Calculations on CrVS4 (P2/m) (biaxial ε∥ = -4.5%, (001) plane) with PBE+D3(BJ) yield a distance from vanadium to the furthest atom in its first coordination sphere of 2.307 Å and a strain perpendicular to the (001) plane of 4.342 %.
With PBE, we obtain for ScGaN2 (C2/m) (+2% biaxial strain in the (001) plane) a volume per atom of 11.0 Å^3/atom.
With PBEsol, we obtain for NbSiC2 (P63mc) (at a pressure of 5 GPa) a lowest zone-center optical phonon frequency (negative if imaginary) of 82.36 cm-1.
Calculations on cubic strontium stannate (Pm-3m) with PBEsol+D3(BJ) yield a formation energy of -2.45 eV per atom.
With PBE0@PBE, we obtain for HfSnO4 (Cmmm) (+1% uniaxial strain along [010]) a computed minimum direct energy gap of 4.887 eV.
Calculations on InGaAlN3 (P3m1) (biaxial ε∥ = -1.5%, (11-20) plane) with PBEsol yield a computed minimum direct energy gap of 1.924 eV.
Calculations on CuAlSSe (R3m) (-0.75% biaxial strain in the (11-20) plane) with PET-MAD-S 1.6 (machine-learned potential) yield a lowest zone-center optical phonon frequency (negative if imaginary) of 59.84 cm-1.
With r²SCAN, we obtain for NaLi2VF8 (Cmcm) a net spin moment of 0.00 Bohr magnetons per atom.
Calculations on zinc metastannate (R-3) (constrained to the ZnGeO3 lattice) with HSE06@PBE yield a computed minimum direct energy gap of 4.224 eV. Measurements on unstrained ZnSnO3 (R-3) find a band gap of 3.7 eV (powder, optical absorption).
With MACE-MPA-0+D3(BJ) (machine-learned potential), we obtain for ordered W0.5Mo0.5S1.5Te0.5 (Imm2) (biaxial ε∥ = -2.25%, (010) plane) an E_strained − E_unstrained of 16.66 meV/atom and a mean in-plane normal stress in the tension-positive convention of -6.306 GPa.
Calculations on NaLa2FeO6 (R-3) (+2% biaxial strain in the (11-20) plane) with vdW-DF-cx yield a computed energy gap of 0.63 eV.
With r²SCAN, we obtain for TiMo4 (R-3m) (at a pressure of 6 GPa) a volume per atom of 15.8 Å^3/atom.
With LDA, we obtain for Mo2SeTe3 (P-6m2) (-2% biaxial strain in the (0001) plane) (remark: doubtful: the gap is so narrow that the bands may be inverted) a mh* (harmonic average over directions) of 0.962 m₀.
Calculations on Sr2ZnOsO6 (Fm-3m) with MACE-MPA-0 (machine-learned potential) yield a formation energy of -2.05 eV per atom.
With PBEsol, we obtain for VFeSb (F-43m) (remark: without LO-TO splitting) a highest Γ-point phonon frequency of 283 cm-1.
With PBE, we obtain for Mn3Fe9Co4 (Pmmm) (+1.5% uniaxial strain along [001], other dimensions held) a mean density of states in a window of roughly ±0.4 eV centred on EF of 0.971 states/eV per atom, a spin polarisation near the Fermi level of 15.35 %, a maximum local spin moment of 2.465 μ_B, an E_strained − E_unstrained of 2.050 meV/atom and a stress along the uniaxial loading direction (positive for tension) of 3.893 GPa.
With r²SCAN, we obtain for NbN (P63/mmc) (on the lattice of ZrN) a mean NN distance of 2.295 Å and a mean bond length between the Nb site and its 6 nearest neighbours of 2.295 Å.
With PBEsol, we obtain for ordered BaZr0.5Ti0.5O3 (Fm-3m) (ε_[110] = +1%, uniaxial) a density of 6.241 g/cm^3, a mean NN distance of 2.168 Å, a d_min(Ti–first shell) of 1.971 Å, a distance from titanium to the furthest atom in its first coordination sphere of 1.985 Å and a strain averaged over the two transverse directions of -0.244 %.
With GFN1-xTB (tight binding), we obtain for ordered Ge0.0625Si0.9375 (Amm2) a computed energy gap of 0.41 eV.
Calculations on Nb2WCN2 (I4mm) with LDA yield a mean density of states in a window of roughly ±0.2 eV centred on EF of 0.432 states/eV per atom.
Calculations on a sheet of PbO (on the lattice of SnO) with GLLB-SC yield an electron effective mass m* of 0.44 m₀.
Calculations on CaBi2 (Cmcm) with PBE yield a computed energy gap of 0.00 eV. Measurements on it find a band gap of 0 eV (a metal, no gap).
With r²SCAN, we obtain for ordered HfW0.5Mo1.5N3 (P3m1) (ε_[0001] = -0.8%, uniaxial) a strain averaged over the two transverse directions of 0.267 %.
With vdW-DF-cx, we obtain for InGaZnO4 (R3m) (+2.4% biaxial strain in the (0001) plane) a volume per atom of 12.3 Å^3/atom.